Computed values

| Formula | Symmetry | Case | observed | Method | Remark | Result |
|---|---|---|---|---|---|---|
| Sr2ZrHfO6 | P4/mmm | on the lattice of Sr2ZrTiO6 | - | GGA-PBE | - | electron effective mass m* 0.49 m0 |
| molybdenum calcium sulfide (Mo6CaS8) | R-3, #148 | - | - | PET-OMat-S (machine-learned potential) | - | formation energy -0.91 eV/atom |
| indium gallium nitride (InGa2N3) | I-4m2, #119 | biaxially strained by -2% in the (001) plane | - | GGA-PBEsol | - | a-axis lattice constant 3.217 angstrom; cell parameter along the c axis 14.39 angstrom; crystal density 6.609 g/cm^3; mean distance to the closest neighbouring atom 1.978 angstrom; minimum first-shell coordination distance d_min of N 1.947 angstrom; maximum first-shell N–neighbour separation r_max 2.125 angstrom |
| MnCoPtNi | Imma | -1% biaxial strain in the (001) plane | - | WC | - | magnetic moment 1.18 μB/atom |
| strontium lead titanium oxide (SrPbTi2O6) | P4/mmm, #123 | (001) in-plane biaxial strain of +2.4%, no out-of-plane cell relaxation | - | RPBE | doubtful | direction-averaged hole mass m_h (harmonic mean) 1.754 m0 |
| zinc-blende CdTe | F-43m | -1.5% biaxial strain in the (001) plane | unstrained CdTe (F-43m): volume 34.01 Å³/atom (diffraction) | GGA-PBEsol | - | V/N 33.9 Å³/atom |
| lithium scandium sulfide (LiScS2) | R-3m, #166 | - | - | PET-OMAD-S+D3(BJ) (machine-learned potential) | without LO-TO splitting | maximum zone-center phonon frequency (no LO-TO splitting) 377 1/cm |
| copper manganese hafnium sulfide (Cu2MnHfS4) | I-42m, #121 | - | - | GGA-PBE | not the ground state | electron effective mass m* 1.64 m0 |